BaPbSO6 (F-43m, no. 216); MACE-MPA-0 (machine-learned potential); K0: 32 GPa
VMnAlC (P3m1), P3m1 order with 33% unlike pairs; MACE-MPA-0 (machine-learned potential); K0: 165 GPa
KAgSiF6 (F-43m, no. 216); PBE+D3(BJ); K0: 48 GPa
open-framework Si (Si24); RPBE; K0: 74 GPa [lab value: bulk modulus 91 GPa (powder, synchrotron X-ray diffraction in a diamond anvil cell)]
Pb3ZrTi2O9 (P-3m1); SevenNet-l3i5 (machine-learned potential); K0: 112 GPa
NbW3Si8 (C2/m, no. 12); MACE-MPA-0 (machine-learned potential); K0: 274 GPa
rock salt YAs (Fm-3m, no. 225); SevenNet-l3i5 (machine-learned potential); K0: 76 GPa
TaRuCoAl (P4mm, no. 99); PET-OMat-S (machine-learned potential); K0: 200 GPa
Ba2ZrTiO6 (Fm-3m, no. 225); rigid-ion Morse (force field); K0: 170 GPa
Ga4PAs2Sb (Cm); PET-OMAD-S (machine-learned potential); K0: 62 GPa
4H-ZnS, initially P63mc; PBEsol; K0: 79 GPa [lab value: ZnS (phase not stated): bulk modulus 77.1 GPa]
ScBiAl2O6 (P4/mmm); MACE-MPA-0 (machine-learned potential); K0: 194 GPa
kesterite Ag2ZnSiSe4; PBEsol; K0: 62 GPa
rock salt SnS; RPBE; K0: 49 GPa [lab value: SnS (gamma): bulk modulus 86 GPa]
B1 NbC; PBE; K0: 301 GPa [lab value: bulk modulus 296 GPa]
Cu3In2AlO6 (C2/m, no. 12); MACE-MPA-0 (machine-learned potential); K0: 131 GPa
LiAsO2 (R-3m, no. 166); PBE; K0: 96 GPa
In4SbAs2P (P-42m, no. 111); PBE; K0: 47 GPa
rhombohedral InSe; LDA; K0: 37 GPa [lab value: bulk modulus 35 GPa (3-layer polytype, ultrasonic measurement)]
AlSc4N5 (I4/m); PBEsol; K0: 217 GPa
B2 TiNi (Pm-3m, no. 221); PET-OMat-S (machine-learned potential); K0: 154 GPa [lab value: bulk modulus 140 GPa (B2)]
ordered In0.5Ga0.5Sb (Cm, no. 8), ordered Cm structure with 54% unlike-atom pairs; MACE-MPA-0 (machine-learned potential); K0: 45 GPa
CoNiCu2 (Pmm2, no. 25); MACE-MPA-0 (machine-learned potential); K0: 160 GPa
Ni3Cu5 (P2/m, no. 10); SevenNet-0 (machine-learned potential); K0: 158 GPa
In4Ga3ScN8 (Pm); GFN1-xTB (tight binding); K0: 87 GPa
Sc3B2N5 (C2/m); PET-OMAD-S (machine-learned potential); K0: 146 GPa
LiSrGaP2 (I-4m2, no. 119); PET-OMat-S (machine-learned potential); K0: 53 GPa
ordered Hg0.5Zn0.5Se (P63mc, no. 186); PBEsol; K0: 56 GPa
cubic BaTiO3, relaxed at 4 GPa from Pm-3m; PBEsol; K0: 198 GPa [lab value: BaTiO3 (cubic perovskite, Pm-3m) at ambient pressure: bulk modulus 200 GPa]
Hf2TaNb2C5 (C2/m, no. 12); PET-OMat-S (machine-learned potential); K0: 269 GPa
ScSbSe2Te (R3m, no. 160); PET-MAD-S 1.6+D3(BJ) (machine-learned potential); K0: 40 GPa
zinc blende Sn0.5Ge0.5, at 4 gigapascals; vdW-DF-C09; K0: 69 GPa